Simulation summary

According to HSE, pyrochlore praseodymium zirconate (remark: 4f levels left out) has a theoretical minimum direct band gap of 5.39 eV and a theoretical E_g (with SOC) of 5.34 eV.
According to HSE, Mg3Si4O10(OH)2 (P-1) has a theoretical minimum direct band gap of 7.30 eV.
Experimentally, ZnTe (F-43m) has a density of 5.72 g/cm³. Experimentally, ZnTe (P63mc) has a band gap of 2.3 eV (nanostructure, micro-photoluminescence of single nanowires at room temperature). According to HSE, wurtzite zinc telluride (P6_3mc, No. 186) has a theoretical minimum direct band gap of 2.18 eV, a theoretical E_g (with SOC) of 1.87 eV, a crystal density of 5.51 g/cm³ and a formation energy with respect to competing phases of 6 meV atom⁻¹.
At the HSE level, N2ZnZr (I4_1/amd, No. 141) shows a theoretical minimum direct band gap of 2.50 eV and a theoretical E_g (with SOC) of 1.73 eV.
At the HSE level, C3FeO3S (P-1, No. 2) shows a theoretical minimum direct band gap of 3.64 eV.
At the HSE level, NdO6Pa2 (Immm, No. 71) (remark: 4f levels left out) shows a theoretical minimum direct band gap of 1.21 eV.
According to HSE, CaFe2O4-type BaGd2O4 has a theoretical minimum direct band gap of 4.70 eV, a crystal density of 7.58 g/cm³ and a formation energy with respect to competing phases of -18 meV atom⁻¹.
According to HSE, Ca3NaO6Ru (R-3c, No. 167) has a theoretical minimum direct band gap of 2.86 eV and a theoretical E_g (with SOC) of 2.81 eV.
At the r2SCANh level, Rb4BiIn(IO3)10 (C2) shows a theoretical minimum direct band gap of 4.40 eV, a theoretical E_g (with SOC) of 4.09 eV, a crystal density of 5.11 g/cm³ and a formation energy with respect to competing phases of 17 meV atom⁻¹.
According to HSE, As2MgZn2 (P-3m1, No. 164) has a theoretical minimum direct band gap of 1.60 eV and a theoretical E_g (with SOC) of 0.59 eV.
In experiments on Ag2CdGeS4 (Pmn21), the density is 4.8334 g/cm³ (orthorhombic, Pmn2_1, X-ray density). In experiments on Ag2CdGeS4 (orthorhombic, Pna2_1, Pna21), the band gap is 2.32 eV. In experiments on Ag2CdGeS4 (Pna21), the band gap is 2.32 eV (UV/vis/NIR diffuse reflectance). According to HSE, Ag2CdGeS4 (Pmn2_1, No. 31) has a theoretical minimum direct band gap of 1.77 eV, a theoretical E_g (with SOC) of 1.77 eV, a crystal density of 4.72 g/cm³ and a formation energy with respect to competing phases of -12 meV atom⁻¹.
According to HSE, Mg4SSe3 (Pmm2, No. 25) has a theoretical minimum direct band gap of 3.72 eV and a theoretical E_g (with SOC) of 3.62 eV.
According to HSE, CsErMgTe3 (Cmcm, No. 63) (remark: 4f levels left out) has a theoretical minimum direct band gap of 2.55 eV and a theoretical E_g (with SOC) of 2.19 eV.
At the HSE level, BaO5PdPr2 (P4/mbm, No. 127) (remark: 4f levels left out) shows a theoretical minimum direct band gap of 4.21 eV and a theoretical E_g (with SOC) of 4.07 eV.
At the HSE level, HfVO4 (C2/m) shows a theoretical minimum direct band gap of 3.21 eV, a crystal density of 6.28 g/cm³ and a formation energy with respect to competing phases of 26 meV atom⁻¹.
At the HSE level, InMg2O6Sb (R3, No. 146) shows a theoretical minimum direct band gap of 4.16 eV.